{"compound": "KNaTiO₃", "space_group": "Cmcm", "method": "r²SCAN+rVV10", "calculated E_gap [eV]": 4.13}
{"compound": "CsScI3", "space_group": "P63/mmc", "method": "vdW-DF-cx", "calculated E_gap [eV]": 0.00}
{"compound": "cubic perovskite barium lithium fluoride", "observed": "optical gap 10.08 eV (single crystal, VUV absorption edge)", "method": "DD-r²SCANH with spin-orbit coupling", "calculated E_gap [eV]": 11.47}
{"compound": "CaCdO2", "space_group": "I41/amd", "system": "start: r²SCAN", "observed": "Cd0.5Ca0.5O (alloy, Fm-3m): optical gap 2.83 eV", "method": "GW (G0W0 from r²SCAN)", "calculated E_gap [eV]": 2.79}
{"compound": "antimonic oxide", "space_group": "C2/c", "observed": "Sb2O5 (phase not stated): band gap 3.0 eV (anodic passive film on the metal)", "method": "r²SCAN", "calculated E_gap [eV]": 1.36}
{"compound": "HoCuAsH", "space_group": "P4/nmm", "method": "HSE06", "remark": "4f levels left out", "calculated E_gap [eV]": 0.00}
{"compound": "pyrite-type cobalt phosphosulphide", "observed": "CoPS (pyrite-type derivative, tetragonal): band gap 0.4 eV (298 K)", "method": "r²SCAN", "calculated E_gap [eV]": 1.41}
{"compound": "anti-Ruddlesden–Popper Ca₄As₂O", "space_group": "I4/mmm", "method": "r²SCAN+rVV10", "calculated E_gap [eV]": 1.54}
{"compound": "Cs₂NaBiBr₆", "space_group": "I4/m", "method": "DD-r²SCANH with spin-orbit coupling", "calculated E_gap [eV]": 4.27}
{"compound": "Zn4AlPS4", "space_group": "I-4", "method": "HSE06", "calculated E_gap [eV]": 3.21}
{"compound": "MgAuAs", "space_group": "Cmcm", "method": "HSE06", "calculated E_gap [eV]": 0.40}
{"compound": "ScZn₃", "space_group": "P6₃/mmc", "method": "r²SCAN+rVV10", "calculated E_gap [eV]": 0.00}
{"compound": "CaAuSb", "space_group": "F4̄3m", "method": "HSE06", "calculated E_gap [eV]": 0.00}
{"compound": "ThIrSb", "space_group": "Pnma", "method": "HSE06", "calculated E_gap [eV]": 0.00}
{"compound": "Lu₂H₂SeI₂", "space_group": "Imm2", "method": "HSE06", "calculated E_gap [eV]": 1.63}
{"compound": "KInCl₄", "space_group": "Pnna", "method": "r²SCAN", "calculated E_gap [eV]": 4.35}
{"compound": "potassium metatantalate", "space_group": "Pm3̄m", "observed": "band gap 3.6 eV (perovskite)", "method": "HSE06", "calculated E_gap [eV]": 3.59}
{"compound": "LiHg₂AlCl₆", "space_group": "P1", "method": "GGA-PBEsol", "calculated E_gap [eV]": 3.30}
{"compound": "BaAlH4Br", "space_group": "R3m", "method": "r²SCAN", "calculated E_gap [eV]": 4.24}
{"compound": "Hf₂N₂Se", "space_group": "Immm", "method": "HSE06", "calculated E_gap [eV]": 2.94}
{"compound": "TlTaCl₆", "space_group": "R3̄", "method": "G0W0 with spin-orbit coupling", "calculated E_gap [eV]": 4.66}
{"compound": "AgYS₂", "space_group": "I4₁md", "method": "HSE06", "calculated E_gap [eV]": 1.88}
{"compound": "LiCrS2", "space_group": "I41/amd", "method": "HSE06", "calculated E_gap [eV]": 1.11}
{"compound": "ScMo₂C₃", "space_group": "Immm", "method": "r²SCAN", "calculated E_gap [eV]": 0.00}